tetragonal Rb<sub>2</sub>HfF<sub>6</sub> [I4/m]
functional: PBE0
V/N: 23.5 A^3/atom
lab value: Rb2HfF6 (P-3m1): volume = 17.43 Å³/atom (diffraction)

MgB2Se4 [I-4]
functional: a fit to the RPA's screening (on r2SCAN's bands)
inverse range of the dielectric screening: 1.26 Å⁻¹

LiCdI3 [P3m1]
functional: HSE06+D3
computed bandgap energy: 2.72 eV

rhombohedral Zr<sub>2</sub>Nb<sub>7</sub>Cu [R-3m]
functional: r2SCAN
net magnetization: 0.00 μB/atom

cubic ZrCo<sub>4</sub>Al [F-43m]
functional: r2SCAN
net magnetization: 0.90 μB/atom

Cs3ReO5 [Cmcm]
functional: HSE06
computed minimum direct band gap: 4.13 eV

monoclinic LiNiFeO<sub>4</sub> [C2/m]
functional: r2SCAN
mass density: 4.56 g/cm^3
energy above the convex hull of competing phases: 32 meV/atom
crystal binding energy relative to isolated atoms: 4.68 eV per atom

orthorhombic ZrGeTe<sub>4</sub> [Cmc2<sub>1</sub>]
functional: r2SCAN+rVV10
formation enthalpy: -0.60 eV per atom

Rb2ZnSiTe4 [I-42m]
functional: r2SCAN
net magnetization: 0.00 μB/atom

rhombohedral Eu<sub>2</sub>PI [R-3m]
functional: r2SCAN+rVV10
remark: the magnetic order is undecided
net magnetization: 3.50 μB/atom

tetragonal Pr<sub>2</sub>BeSb<sub>4</sub> [P-4m2]
functional: r2SCAN+rVV10
formation enthalpy: -0.84 eV per atom

rhombohedral K<sub>9</sub>Cu<sub>2</sub>As<sub>4</sub> [R-3m]
functional: PBE
formation enthalpy: -0.35 eV per atom